DFT (r2SCAN) predicts that Ti4GeC3 MAX phase has an axial strain εa (%) at a volume strain of 1% of 0.32 and a % change in c per 1% change in cell volume of 0.36.
DFT (r2SCAN) predicts that Sr4Zn6F19 (I23) has a mean Sr on-site force constant of 86 N/m, a mean Zn on-site force constant of 154 N/m and a mean F on-site force constant of 76 N/m.
DFT (r2SCAN) gives BaZn3(BO3)2F2 (P-3) a one-dimensional r.m.s. amplitude of vibration of barium atoms at 298 K of 0.097 Å, a one-dimensional r.m.s. amplitude of vibration of zinc atoms at 298 K of 0.084 Å, a one-dimensional r.m.s. amplitude of vibration of boron atoms at 298 K of 0.078 Å, a one-dimensional r.m.s. amplitude of vibration of oxygen atoms at 298 K of 0.091 Å and a one-dimensional r.m.s. amplitude of vibration of fluorine atoms at 298 K of 0.117 Å.
r2SCAN+rVV10 and r2SCAN gives CdSb2 (I4122) (remark: signs depend on the cell's orientation) a piezoelectric coefficient d14 of -6.4 pC/N.
r2SCAN+rVV10 gives CsAuPSeS2 (C2/m) (at 300 K) a median mean free path of heat-carrying phonons of 20 nm, a median speed of heat-carrying phonons of 1.5 km s⁻¹ and a median heat-carrier lifetime of 11 ps.
DFT (r2SCAN) gives CuTiO3 (P-1) (at 600 K) a lattice thermal conductivity (κl) along [100] of 5.1 W m⁻¹ K⁻¹, a b-direction phonon thermal conductivity kph of 5.1 W m⁻¹ K⁻¹ and a phonon thermal conductivity parallel to c of 5.0 W m⁻¹ K⁻¹.
r2SCAN+rVV10 gives ZrGeTe4 (Cmc21) (remark: without LO-TO splitting) a highest phonon wavenumber at q = 0 (without LO–TO splitting) of 239 cm^-1. As measured, it has a highest zone-centre phonon of 240.8 cm⁻¹ (Raman).
r2SCAN with spin–orbit coupling gives holes in Sr2ScO3F (P4/nmm) a thermopower S with 1e+18 carriers/cm³ at 900 K of 759 μV K⁻¹, a thermopower S with 1e+19 carriers/cm³ at 900 K of 561 μV K⁻¹, a thermopower S with 1e+20 carriers/cm³ at 900 K of 364 μV K⁻¹ and a thermopower S with 1e+21 carriers/cm³ at 900 K of 187 μV K⁻¹.
DFT (r2SCAN) gives NbRhGe (F-43m) an average longitudinal optical (LO) phonon energy of 36 meV.
r2SCAN with spin–orbit coupling gives conduction-band electrons in scheelite-type silver(I) perrhenate a thermopower S with 1e+18 carriers/cm³ at 300 K of -580 μV K⁻¹, a thermopower S with 1e+19 carriers/cm³ at 300 K of -383 μV K⁻¹, a thermopower S with 1e+20 carriers/cm³ at 300 K of -195 μV K⁻¹ and a thermopower S with 1e+21 carriers/cm³ at 300 K of -54 μV K⁻¹.
DFT (r2SCAN) predicts that SrMoN3 (P1) (at a temperature of 300 K) has a third-order force as a percentage of the second-order force for classical thermal displacements of 15, a percentage share of four-phonon interactions in the scattering of heat-conducting phonons of 9 and a percentage of lattice thermal conductivity from wave-like tunnelling of 3.
DFT (r2SCAN) gives SrPdIn4 (Cmcm) an axial strain εa (%) at a volume strain of 1% of 0.27, a Δb/b (%) per 1% ΔV/V of 0.33 and a % change in c per 1% change in cell volume of 0.40.
DFT (r2SCAN) predicts that Y2CuAuO4 (P-6m2) has a one-dimensional r.m.s. amplitude of vibration of yttrium atoms at 298 K of 0.091 Å, a one-dimensional r.m.s. amplitude of vibration of copper atoms at 298 K of 0.116 Å, a one-dimensional r.m.s. amplitude of vibration of gold atoms at 298 K of 0.103 Å and a one-dimensional r.m.s. amplitude of vibration of oxygen atoms at 298 K of 0.090 Å.
DFT (r2SCAN) gives BaGe7P12 (R-3) a root-mean-square displacement of barium along the c axis at 298 K of 0.110 Å, a √⟨u_⊥c²⟩ of Ba at 298 K of 0.162 Å, a root-mean-square displacement of germanium along the c axis at 298 K of 0.091 Å, a √⟨u_⊥c²⟩ of Ge at 298 K of 0.083 Å, a root-mean-square displacement of phosphorus along the c axis at 298 K of 0.093 Å and a √⟨u_⊥c²⟩ of P at 298 K of 0.086 Å.
DFT (r2SCAN) gives CsMgPO4 (caesium magnesium phosphate) (P21/c) a max. polar LO freq. of 1175 cm^-1.
r2SCAN and r2SCAN+rVV10 predicts that InAsS4 (I-4) (remark: signs depend on the cell's orientation) has a linear EO (Pockels) coefficient r41 of 6.66 pm/V, a linear EO (Pockels) coefficient r63 of 5.40 pm/V, a linear EO (Pockels) coefficient r51 of 4.16 pm/V and a linear EO (Pockels) coefficient r13 of 3.50 pm/V.